Simulation summary

rhombohedral H₄MnAs₃NS₆ (space group R3), +0.75% equibiaxial strain in (0001) by HSE06 hybrid DFT (remark: doubtful) → harmonic mean of the directional hole effective masses 2.536 m₀
monoclinic SnSSe (space group Pm) by MACE-MPA-0+D3(BJ) (machine-learned potential) → volume per atom 24.0 Å^3/atom
tetragonal Sr₄CaS₅ (space group I4/mmm) by DFT (PBEsol) → θ_D from elastic constants 353.8 K
VMnFeGa (space group P-43m) by TPSS (remark: doubtful: the result may owe much to the strain of another method's geometry) → density of states N(E) averaged over approximately E_F ± 0.4 eV 0.816 states/eV per atom, near-E_F spin polarization -51.16 %, maximum local spin moment 2.443 μB
orthorhombic PbMg₄S₃Se₂ (space group Imm2) by DFT (PBEsol) → volume per atom 26.1 Å^3/atom
monoclinic InZnI₃ (space group C2/m) by r2SCAN meta-GGA → photon energy at which the absorption coefficient reaches 10 μm⁻¹ 3.411 eV, R at 589 nm 17.83 %, RI at 589 nm 2.462, extinction coefficient at 589 nm 0.000, RI at 193 nm 1.568, extinction coefficient at 193 nm 1.287
tetragonal Ta₂Se (space group P4/nmm), (001)-plane biaxial strain: -3%, cell clamped out of plane by HSE06+D3(BJ) → density of states N(E) averaged over approximately E_F ± 0.2 eV 0.309 states/eV per atom, strain energy 49.63 meV atom⁻¹, avg. in-plane stress (+ = tension) -16.81 GPa
SnZnSSe (space group P63mc) by MACE-MPA-0 (machine-learned potential) → enthalpy of formation -0.48 eV/atom
Cs2NaScCl6 double perovskite (space group Fm-3m), +1% biaxial strain in the (001) plane by mBEEF (remark: doubtful) → harmonic mean of the directional hole effective masses 2.048 m₀
triclinic C₇H₁₀O₅ (space group P1) by GAM (remark: doubtful: it includes the strain energy of another functional's geometry) → enthalpy of formation -0.49 eV/atom
BaSrSnBiO6 (space group F-43m) by r²SCAN-L → volume per atom 15.3 Å^3/atom
orthorhombic Ta₃Ti₂W₃ (space group Immm) by DFT (PBEsol) → enthalpy of formation -0.04 eV/atom
rhombohedral Zn₂LaBiO₆ (space group R-3) by DSH → calculated energy band gap 4.38 eV
ZrTi2N3 (space group I4/mmm), -2.25% uniaxial strain along [110] by PBEsol+DMFT → calculated energy band gap 0.00 eV
hexagonal ZrPo (space group P6₃/mmc) by DFT (PBEsol) (remark: without LO-TO splitting) → highest Γ-point phonon frequency 181 cm^-1
trigonal Cr₂TiW₂N₅ (space group P3m1), +1% equibiaxial strain in (0001) by HSE06 hybrid DFT → calculated energy band gap 0.00 eV
monoclinic Co₂CuIn₄ (space group C2/m) by DFT (PBEsol) → volume per atom 17.4 Å^3/atom
rhombohedral Y₂Ga₂Se (space group R-3m) by PET-MAD-S 1.6 (machine-learned potential) → Voigt–Reuss–Hill shear modulus 47.49 GPa, aggregate Young's modulus Y (VRH) 116.8 GPa, elastic constant C11 151.1 GPa, elastic constant C12 40.64 GPa, elastic constant C13 39.90 GPa, elastic constant C33 112.3 GPa
rhombohedral Al₆Si₅ (space group R-3c), -1% uniaxial deformation along [0001] by r2SCAN meta-GGA → volume per atom 19.1 Å^3/atom
Ge2Sn7C (space group Imm2) by r2SCAN meta-GGA → enthalpy of formation 0.41 eV/atom
tetragonal MnPd₅P (space group P4/mmm) by DFT (PBEsol) → magnetic moment per atom 0.63 μ_B/atom; vs measured: saturation moment per atom 0.5714 μB (anti-CeCoIn5-type tetragonal, powder, 2 K, isothermal magnetization)
orthorhombic CaMgTi₄O₁₀ (space group Amm2), -0.5% uniaxial deformation along [001] by r2SCAN meta-GGA → harmonic mean of the directional hole effective masses 2.442 m₀, strain energy 0.111 meV atom⁻¹, uniaxial normal stress (compression negative) -0.515 GPa
CaIrSn2 (space group Cmcm) by DFT (PBEsol) → R at 589 nm 50.17 %, RI at 589 nm 3.256, extinction coefficient at 589 nm 2.833, RI at 193 nm 1.416, extinction coefficient at 193 nm 2.301
monoclinic Fe₂PtPd₄Ni₅ (space group Pm), +2.25% equibiaxial strain in (001) by SCAN → magnetic moment per atom 1.00 μ_B/atom
tetragonal EuNiGe₃ (space group I4mm) by PET-OMat-S (machine-learned potential) → enthalpy of formation -0.54 eV/atom
tetragonal CoCuAl₂ (space group I4/mmm) by DFT (PBEsol) → volume per atom 12.0 Å^3/atom
Ti2CrGa2 (space group P4/mbm) by PET-OMat-S (machine-learned potential) → volume per atom 15.5 Å^3/atom
InGa2Al2P5 (space group C2221) by GFN1-xTB (tight binding) → volume per atom 22.6 Å^3/atom
monoclinic In₅P₂Bi₂Sb (space group C2) by MACE-MPA-0 (machine-learned potential) → Voigt–Reuss–Hill shear modulus 15.50 GPa, aggregate Young's modulus Y (VRH) 41.53 GPa, Hill-averaged Poisson ratio 0.340, polycrystalline P-wave velocity 3.290 km s⁻¹, transverse sound velocity v_t of the polycrystalline aggregate 1.620 km s⁻¹, θ_D from elastic constants 168.7 K
monoclinic WIr₂ (space group C2/m) by r²SCAN+rVV10 → enthalpy of formation -0.23 eV/atom
tetragonal ZrTi₅Fe₄Cu₂ (space group I4/mmm) by r2SCAN meta-GGA → density of states N(E) averaged over approximately E_F ± 0.4 eV 0.707 states/eV per atom
tetragonal MnIr₄CuAl₂ (space group P4/mmm) by DFT (PBEsol) → volume per atom 13.2 Å^3/atom